Simulation summary

We ran DFT (r2SCAN) on ordered ZnSe₀.₅Te₀.₅ [R3m] and found that its crystallographic density Dx is 5.470 g/cm3, its mean nearest-neighbour (NN) spacing is 2.503 Å, its cell parameter a is 4.170 Å, its c lattice constant is 20.40 Å and its average Zn-site bond length (4 nearest neighbors) is 2.554 Å.
When Pt₂CoVSi₄ [Pm] is calculated with DFT-PBE, the V/N is 14 Å3/atom.
We ran PW91 on cubic SrMoO3 [Pm-3m] and found that its mean density of states in a window of roughly ±0.2 eV centred on EF is 0.379 states/eV per atom.
When a 2D form of FeSe (uniaxial strain of +1% parallel to the shortest primitive vector) is calculated with DFT-PBE (remark: doubtful), the wavenumber of the lowest-lying optical phonon at the Brillouin zone centre (negative if imaginary) is 142.7 cm-1.
When ordered Hf₀.₂₅Zr₀.₅Ti₀.₂₅O₂ [C222] (uniaxially strained by -1.6% along [001]) is calculated with DFT (r2SCAN), the energy difference ΔE with respect to the unstrained lattice is 1.429 meV/atom and the uniaxial normal stress (compression negative) is -2.087 GPa.
We ran DFT (r2SCAN) on Mg10GeBi [C2] (+0.8% biaxial strain in the (001) plane) and found that its mean density of states in a window of roughly ±0.4 eV centred on EF is 0.415 states/eV per atom.
We ran DFT (LDA) on ZrTe₂ [P-3m1] (+1.5% equibiaxial strain in (0001), other strain components zero) and found that its mean density of states in a window of roughly ±0.2 eV centred on EF is 0.323 states/eV per atom, its ⟨vF⟩ is 5.153 10⁵ m/s, its energy difference ΔE with respect to the unstrained lattice is 3.694 meV/atom and its average of the two in-plane principal stresses (tension taken as positive) is 1.444 GPa.
We ran MS2 on HfTiC2 [C2/m] (+3.6% biaxial strain in the (100) plane) and found that its mean density of states in a window of roughly ±0.2 eV centred on EF is 0.144 states/eV per atom.
When ZrCl₄ [P2/c] ((010)-plane biaxial strain: +1.2%) is calculated with DFT-PBEsol, the theoretical band gap is 3.4 eV.
When CuH₂AsO₄ [Pna2₁] (uniaxially strained by -1% along [010]) is calculated with PET-OMAD-S (machine-learned potential), the energy difference ΔE with respect to the unstrained lattice is 0.138 meV/atom and the uniaxial normal stress (compression negative) is -0.351 GPa.
When TaV₂MoSe₆ [R3] ((0001)-plane biaxial strain: +1.5%) is calculated with DFT-PBE (remark: doubtful), the strain along the (0001) plane normal is -1.656 %.
When cubic perovskite BaZrO₃ (under +0.75% shear between [001] and [110]) is calculated with HSEsol, the theoretical lowest direct bandgap is 4.832 eV. As measured, unstrained BaZrO3 (cubic perovskite, Pm-3m) has a smallest direct gap of 4.86 eV (UV-visible transmittance).
We ran DFT-PBE on ordered HgS₀.₅Se₀.₅ [R3m] (same cell size and shape as Cd₂SSe) and found that its theoretical band gap is 0.0 eV.
We ran DFT-PBEsol on VNbO₄ [Cmmm] and found that its mean density of states in a window of roughly ±0.2 eV centred on EF is 0.556 states/eV per atom, its DOS spin polarization near EF is 83.03 % and its largest local spin magnetic moment μ_spin is 1.488 μ_B.
When ordered Mg₀.₅Cd₀.₅In₀.₅Ga₁.₅O₄ [R3m] is calculated with DFT-PBEsol, the V/N is 12 Å3/atom.
When La₄Y₂O₉ [C2/m] ((001)-plane biaxial strain: +2%) is calculated with DFT-PBE, the largest La–ligand distance in the first coordination shell is 2.766 Å and the strain along the (001) plane normal is -2.728 %.
When FeSb [Cmcm] is calculated with DFT-PBE, the magnetization M is 0.0 Bohr magnetons per atom.
When NbZr₃O₈ [P-4m2] (P = 1.5 GPa) is calculated with DFT-PBEsol, the relative change in volume ΔV/V0 is -0.759 %.
When TaRuN₂ [P-6] (P = 1.5 GPa) is calculated with DFT-PBE, the relative change in volume ΔV/V0 is -0.506 %.
When MgZnSe2 [P3m1] (+1% uniaxial strain along [1-100]) is calculated with DFT-PBE, the wavenumber of the lowest-lying optical phonon at the Brillouin zone centre (negative if imaginary) is 52.47 cm-1, the ε∞ (isotropic average) is 5.877 and the static refractive index n(0) averaged over directions is 2.424.
We ran SevenNet-0 (machine-learned potential) on Zr₂Fe₃Ge [P6₃/mmc] and found that its V/N is 15 Å3/atom.
When ZnIn₂HfO₆ [P-6m2] is calculated with SevenNet-l3i5 (machine-learned potential), the wavenumber of the lowest-lying optical phonon at the Brillouin zone centre (negative if imaginary) is -33.35 cm-1.
When Sn₄PtSe₁₀ [P-3m1] (uniaxially strained by +1% along [11-20]) is calculated with r2SCAN+rVV10, the cell parameter a is 3.810 Å, the c lattice constant is 30.11 Å, the crystallographic density Dx is 6.365 g/cm3, the mean nearest-neighbour (NN) spacing is 2.671 Å, the shortest Pt nearest-neighbour distance is 2.532 Å and the largest Pt–ligand distance in the first coordination shell is 2.540 Å.
When ordered In₀.₇₅Al₀.₂₅P [P-4m2] is calculated with DFT-PBEsol, the ΘD (elastic) is 329.2 K.
When zircon-type ScPO4 [I41/amd] is calculated with DFT-PBEsol, the static dielectric constant is 11.
When a 2D form of BN (in-plane εxx = εyy = +0.75%) is calculated with HSE06@PBE, the electron affinity (EA) is 1.0 eV.
We ran MACE-MPA-0 (machine-learned potential) on NaScMn4As4 [C2/m] (+2% biaxial strain in the (010) plane) and found that its energy difference ΔE with respect to the unstrained lattice is 3.395 meV/atom and its average of the two in-plane principal stresses (tension taken as positive) is 1.527 GPa.
We ran DFT-PBEsol on LiBiHf₂O₆ [Fm-3m] and found that its formation energy is -2.5 eV atom⁻¹.
When CuSbF₄ [Cmmm] (P = 8 GPa) is calculated with DFT-PBEsol (remark: doubtful), the cell parameter a is 6.470 Å.
When ordered GaTe₀.₅Se₀.₅ [R3m] ((0001)-plane biaxial strain: -1%) is calculated with PBE+D3(BJ), the wavenumber of the lowest-lying optical phonon at the Brillouin zone centre (negative if imaginary) is 49.28 cm-1.
When TiSi [Cmmm] is calculated with DFT-PBE, the largest Ti–ligand distance in the first coordination shell is 2.843 Å.
When Ti3ZrNb2N6 [P3m1] is calculated with PET-OMAD-S (machine-learned potential), the V/N is 10 Å3/atom.